Sc₂S₃ (C2/m, monoclinic); DFT (r2SCAN); bulk modulus B: 63 GPa
CsSb (Pnma, orthorhombic); r2SCAN+rVV10; V/N: 45.4 Å^3/atom [observed: CsSb (P212121): volume 46.16 Å³/atom (diffraction)]
MnP-type PtGe (Pnma), (001) surface; DFT (r2SCAN); surface energy γ: 1.10 J m-2
Sr₂N (Fd3̄m, cubic); optB86b-vdW; magnetic moment per atom: 0.00 μB/atom
LiNiRhSb (P4/nmm, tetragonal); DFT (r2SCAN) (remark: the magnetic order is undecided); magnetic moment per atom: 0.04 μB/atom
BaHfF₆(112̄0) slab (R3̄, rhombohedral); DFT (r2SCAN); ionization potential: 9.59 eV
Gd₅Ti₂TaO₁₄ (P1, triclinic); DFT (r2SCAN); lowest zone-center optical phonon frequency: 26 cm^-1
CuAlO₂ (I4̄m2, tetragonal); r2SCAN+U; bulk modulus B: 131 GPa [observed: CuAlO2 (R-3m): bulk modulus 200 GPa (high-pressure X-ray diffraction)]
Sr₃CaB₈O₁₆(102) slab (P2, monoclinic); DFT (r2SCAN); surface energy γ: 0.56 J m-2
Na₂PtH₄ (I4/mmm, tetragonal); PBE0; calculated electronic band gap: 3.94 eV
Cd5Zn22O27 (Imm2); PBE0; V/N: 12.6 Å^3/atom
B₂AsP (P4̄m2, tetragonal); DFT (r2SCAN); E_form: -0.28 eV atom⁻¹
LiAlGe₂P₄ (I4̄, tetragonal); hybrid DFT (HSE06); calculated electronic band gap: 2.01 eV
TlHoSe2 (R-3m); full matrix elements in PBEsol, on HSE06's bands; μe from full e–ph matrix elements: 20 cm²/Vs
MnSc₄Zr₃N₈ (R3̄m, rhombohedral); DFT (r2SCAN); magnetic moment per atom: 0.00 μB/atom
Sr₂AgInP₂H₂ (Pccm, orthorhombic); DFT (r2SCAN); magnetic moment per atom: 0.00 μB/atom
HfZrBe₄ (P6/mmm, hexagonal); DFT (PBEsol); calculated density: 6.47 g/cm^3; signed distance to the hull of all other phases (positive above): 33 meV/atom; density of states at the Fermi energy: 0.51 per eV per atom
LiIr₂SnGe₂ (P6₃/mmc, hexagonal); DFT (PBEsol); calculated density: 11.59 g/cm^3; signed distance to the hull of all other phases (positive above): 9 meV/atom; density of states at the Fermi energy: 0.28 per eV per atom
NaSc₃S₄ (R3̄m, rhombohedral); DFT (r2SCAN); V/N: 18.8 Å^3/atom
W2Be2C3 (P63/mmc); hybrid DFT (HSE06); E_form: -0.22 eV atom⁻¹
AgAlGe₂P₄ (I4̄2m, tetragonal); hybrid DFT (HSE06); E_form: -0.17 eV atom⁻¹
Cs₂LuGaO₄ (Cc, monoclinic); DFT (r2SCAN); V/N: 22.7 Å^3/atom
CoNi₂Ga₂Ge (Amm2, orthorhombic); DFT (PBEsol); shear modulus μ: 88 GPa; elastic modulus: 223 GPa
CdS₂ (P6₃/mmc, hexagonal); r2SCAN+D4; E_form: -0.07 eV atom⁻¹
Rb₂TlBi₃ (P3̄m1, trigonal); r2SCAN+rVV10; bulk modulus B: 20 GPa
MgAl₃ON₃ (Pmn2₁, orthorhombic); DD-RSH-CAM; calculated DD-RSH-CAM direct–fundamental gap difference Eg,dir − Eg: 0.00 eV
TiGeO₄ (Cmmm, orthorhombic); hybrid DFT (HSE06); calculated smallest direct band-gap energy Eg,dir: 2.91 eV; calculated band gap with SOC: 2.91 eV
Ti2GeN (P63/mmc); phonons alone in r2SCAN, at 300 K; r2SCAN electron mean free path at room temperature, including any spin-orbit correction: 5.7 nm; resistivity due to electron-phonon scattering at room temperature: 19.37 micro-ohm cm
BiInS (C2/m, monoclinic); hybrid DFT (HSE06); calculated smallest direct band-gap energy Eg,dir: 0.96 eV
La₂GeP₂O₂ (P4̄m2, tetragonal); r2SCANh; static dielectric constant: 20.3
monoclinic WO₃ (P2₁/c, monoclinic); DFT (r2SCAN) (remark: without LO-TO splitting); highest Γ-point phonon frequency: 1075 cm^-1
TlPbZrTaO₆(100) slab (Pmn2₁, orthorhombic); DFT (r2SCAN); surface energy γ: 0.88 J m-2